Within HSE06, caesium hexafluoroplatinate(IV) in P-3m1 is found to have a total magnetic moment per atom of 0.00 Bohr magnetons per atom. CsCuPdF6 in C2/c was studied in r²SCAN, where its total magnetic moment per atom equals 0.00 Bohr magnetons per atom. BaCoO3 in Pm-3m was studied in r²SCAN, where its total magnetic moment per atom equals 0.67 Bohr magnetons per atom. CeRu2P2 in I4/mmm was studied in r²SCAN (remark: the magnetic order is undecided), where its total magnetic moment per atom equals 0.13 Bohr magnetons per atom. Within r²SCAN, CaCdO2 in P4/mmm is found to have a total magnetic moment per atom of 0.00 Bohr magnetons per atom. KNbSe3 in Cmc21 was studied in r²SCAN, where its total magnetic moment per atom equals 0.00 Bohr magnetons per atom. ThCo2Ga2 in I4/mmm was studied in r²SCAN, where its total magnetic moment per atom equals 0.00 Bohr magnetons per atom. Within r2SCAN+rVV10, MoCl3 in P-62m is found to have a total magnetic moment per atom of 0.00 Bohr magnetons per atom. Na7Ni3O10 in C2/m was studied in r2SCAN+U, where its total magnetic moment per atom equals 0.05 Bohr magnetons per atom. Within r2SCAN+U, K2NiPdF6 in Pmn2_1 is found to have a total magnetic moment per atom of 0.00 Bohr magnetons per atom. Li2SnTeO6 in Pnn2 was studied in r²SCAN, where its total magnetic moment per atom equals 0.00 Bohr magnetons per atom. Ta4CN3 in R3m was studied in r²SCAN, where its total magnetic moment per atom equals 0.00 Bohr magnetons per atom. CaNbN2 in P4/nmm was studied in r²SCAN, where its total magnetic moment per atom equals 0.00 Bohr magnetons per atom. Within r2SCAN+rVV10, RbHgSbSe3 in P2_1/c is found to have a total magnetic moment per atom of 0.00 Bohr magnetons per atom. Within r2SCANh, LiBaSeF in P4/nmm is found to have a total magnetic moment per atom of 0.00 Bohr magnetons per atom. FrGdV2O7 in R3m was studied in r²SCAN (remark: the magnetic order is undecided), where its total magnetic moment per atom equals 0.64 Bohr magnetons per atom. Rb2TlAuS2 in C2/c was studied in PBEsol, where its total magnetic moment per atom equals 0.00 Bohr magnetons per atom. Within r²SCAN, OsN2F3 in C2/c is found to have a total magnetic moment per atom of 0.00 Bohr magnetons per atom. Within r2SCAN+rVV10, Li2BrCl in I-42d is found to have a total magnetic moment per atom of 0.00 Bohr magnetons per atom. KLiPbCl6 in R3 was studied in r2SCAN+rVV10, where its total magnetic moment per atom equals 0.00 Bohr magnetons per atom. Within HSE06, ordered CaGe0.5Si0.5N2 in Cm is found to have a total magnetic moment per atom of 0.00 Bohr magnetons per atom. gallium iron oxide in P6_3/mmc was studied in r2SCAN+U, where its total magnetic moment per atom equals 0.00 Bohr magnetons per atom. In experiments on FeGaO3 (orthorhombic Pc2_1n, Pna21), the saturation moment per atom is 0.09 μB (ceramic, 5 K, vibrating sample magnetometry). Within r²SCAN, UPS in P4/nmm (remark: the magnetic order is undecided) is found to have a total magnetic moment per atom of 0.85 Bohr magnetons per atom. In experiments on it, the saturation moment per atom is 0.3467 μB (5 K, spontaneous moment from easy-axis magnetisation). LiCoGe in P6_3/mmc was studied in r²SCAN, where its total magnetic moment per atom equals 0.00 Bohr magnetons per atom. Within r²SCAN, KCr5Te8 in C2/m is found to have a total magnetic moment per atom of 1.07 Bohr magnetons per atom. VIr8 in I4/mmm was studied in PBE, where its total magnetic moment per atom equals 0.00 Bohr magnetons per atom. GdAlSi in I4_1md was studied in r²SCAN, where its total magnetic moment per atom equals 0.00 Bohr magnetons per atom. CaYO2(NO2) in Cmm2 was studied in HSE06, where its total magnetic moment per atom equals 0.00 Bohr magnetons per atom. Within r²SCAN, Hf3Fe2Ni2Si4 in Imm2 is found to have a total magnetic moment per atom of 0.00 Bohr magnetons per atom. Within r²SCAN, potassium hexafluoroiodate(V) in R-3 is found to have a total magnetic moment per atom of 0.00 Bohr magnetons per atom. KBeAs in P-6m2 was studied in r²SCAN, where its total magnetic moment per atom equals 0.00 Bohr magnetons per atom. Within PBE, Ta4Co7Si6 in Im-3m is found to have a total magnetic moment per atom of 0.27 Bohr magnetons per atom.